r²SCAN+SOC predicts that CuPtCoTi in #47 (6 GPa) has an atomic volume of 13 Å³ per atom. DFT-r2SCAN predicts that Zn₃V in #194 has an atomic volume of 14 Å³ per atom. Measurements on Zn3V (Pm-3m) find a volume of 14.24 Å³/atom (diffraction). DFT-r2SCAN gives WMo5N3 in P3m1 an atomic volume of 12 Å³ per atom. SevenNet-0 (machine-learned potential) gives PbSrGe₂O₆ in #225 ([111] axis strained uniaxially by +1.5%) an atomic volume of 12 Å³ per atom. PET-OMat-S (machine-learned potential) predicts that AlNi₆S₂ in #107 has an atomic volume of 12 Å³ per atom. DFT-HSE06 predicts that AgCuCdSiTe4 in I-4 has an atomic volume of 30 Å³ per atom. rev-vdW-DF2 predicts that PtSnS₂Te₂ in #10 (remark: doubtful: it relaxed to a cell whose proportions differ from the given one's by over 8%) has an atomic volume of 25 Å³ per atom. DFT-PBEsol predicts that SnNb in #139 ([001] axis strained uniaxially by +0.8%) has an atomic volume of 22 Å³ per atom. DFT-r2SCAN predicts that ordered Ge₀.₅Si₃.₅C in #160 has an atomic volume of 16 Å³ per atom. DFT-HSE06 gives InAu₂Mg in #225 an atomic volume of 19 Å³ per atom. MACE-MPA-0 (machine-learned potential) gives Al₂GeS in #122 (6 GPa) an atomic volume of 21 Å³ per atom. SevenNet-0 (machine-learned potential) predicts that InCuFe2S4 in I-42m (-0.75% biaxial strain in the (001) plane) has an atomic volume of 20 Å³ per atom.